| crystal | space group | method | average volume per atom [Å^3/atom] | experiment |
|---|---|---|---|---|
| Sc2ZrSiO4(AsO4)2 | Imma | r²SCAN | 11.4 | - |
| CsHf8Zr4N16 | R-3m | PBEsol | 16.0 | - |
| Cs2RbGaO3 (cesium rubidium gallium oxide) | #12 | r²SCAN | 22.4 | - |
| Mn5Ga12 | Amm2 | r²SCAN | 16.2 | - |
| calcium stannate | #148 | HSE06 | 13.3 | volume 13.29 Å³/atom (diffraction) |
| Ag2WSe4 (silver tungsten selenide) | #121 | r²SCAN | 28.3 | - |
| InRhO4 (indium rhodium oxide) | #14 | r²SCAN | 11.7 | - |
| Ag6TeO8 | #148 | r²SCAN | 13.9 | - |
| Nb5V13Au9C12 | P3m1 | r²SCAN | 12.5 | - |
| GaVO4 | Cmcm | r2SCAN+U+rVV10 | 11.3 | - |
| tetragonal lithium manganese(III) oxide | - | r2SCANh | 9.1 | volume 9.22 Å³/atom (diffraction) |
| WMo2O8 (tungsten molybdenum oxide) | #12 | r2SCAN+U+rVV10 | 13.4 | - |
| rhombohedral lanthanum aluminate | #167 | r2SCAN+rVV10 | 10.8 | volume 11.05 Å³/atom (diffraction) |
| Th2ScSi2 (thorium scandium silicide) | #127 | r²SCAN | 23.9 | - |
| Ti2V5W2Cd5 intermetallic | #123 | r²SCAN | 16.9 | - |
| sodium yttrium orthosilicate | #62 | r²SCAN | 13.1 | NaYSiO4 (Pna21): volume 13.04 Å³/atom (diffraction) |